First-principles data

We ran PBEsol on the (100) facet of Sr-Pd-Ga compound Sr$_2$Pd$_2$Ga [#71] (film 6.5 angstroms in thickness) and found that its γ$_{surf}$ is 0.82 J/m2.

We ran MS1 on a (11-20)-oriented GaRbPH surface [#156] (film 5.9 angstroms in thickness) and found that its ionization energy is 3.53 eV.

When chalcopyrite GaCuTe$_2$ [#122] is calculated with GW (G0W0 from r2SCAN), the computed largest eigenvalue gap in the neighborhood of the Fermi level is 1.014 eV and the computed energy gap between occupied and unoccupied states is 1.014 eV. In experiments on it, the band gap is 1.2 eV.

When an ultrathin sheet of MgCaP$_2$Se$_6$ is calculated with HISS, the computed largest eigenvalue gap in the neighborhood of the Fermi level is 3.535 eV and the computed energy gap between occupied and unoccupied states is 3.535 eV.